Bulk modulus: theory against experiment

alpha-MoB. Calculations give 326 GPa with DFT (r2SCAN), 329.4 GPa with DFT-PBEsol and 311 GPa with DFT-PBE. In the lab it is 311 GPa (powder, angle-dispersive X-ray diffraction in a diamond anvil cell).

MnB4 (P21/c). Calculations give 290 GPa with DFT-PBEsol, 289 GPa with hybrid DFT (HSE06) and 292 GPa with PBE0. Measurements give 254 GPa (monoclinic, Peierls-distorted, synchrotron powder X-ray diffraction in diamond anvil cell).

calcite-type ScBO3. Calculations give 181 GPa with r²SCAN+rVV10, 172.2 GPa with DFT-PBEsol and 176 GPa with DFT (r2SCAN). Measurements give 166 GPa (synchrotron powder XRD in a diamond anvil cell at room temperature).

Re2N (P63/mmc). Calculations give 443 GPa with DFT (LDA), 420 GPa with DFT (r2SCAN) and 425 GPa with DFT-PBEsol. Experiment gives 401 GPa (powder, experimental bulk modulus from cited work).

wulfenite (PbMoO4). Calculations give 76 GPa with DFT (r2SCAN), 71 GPa with PBE0 and 83.4 GPa with DFT (LDA). Measurements give 72.4 GPa (wulfenite, single crystal, 298 K, adiabatic).

2H-NbSe2. Calculations give 49.32 GPa with vdW-DF-C09, 45.67 GPa with rVV10 and 33 GPa with DFT (r2SCAN). Measurements give 41 GPa.

YNi2B2C (I4/mmm). Calculations give 194 GPa with DFT (r2SCAN), 183 GPa with DFT-PBE and 194 GPa with hybrid DFT (HSE06). In the lab it is 180 GPa (body-centred tetragonal borocarbide, single crystal, resonant ultrasound spectroscopy).

Li2C2 (Immm). Calculations give 42 GPa with DFT-PBE, 44 GPa with DFT (r2SCAN) and 45 GPa with r²SCAN+rVV10. Experiment gives 39 GPa (powder, synchrotron XRD in a diamond anvil cell).

C15 CaAl2. Calculations give 56 GPa with DFT-PBE, 58.1 GPa with hybrid DFT (HSE06) and 59.68 GPa with DFT (LDA). Measurements give 47 GPa.

ZrBe13 (Fm-3c). Calculations give 127 GPa with DFT (r2SCAN). Measurements give 122 GPa (D2_3).

15R-SiC (R3m). Calculations give 228 GPa with DFT (r2SCAN). Measurements give 224 GPa (15R, XRD).

1T'-MoTe2. Calculations give 39.7 GPa with r²SCAN+rVV10 and 37 GPa with r²SCAN+D4. Measurements give 24 GPa (1T' monoclinic, high-pressure XRD equation of state).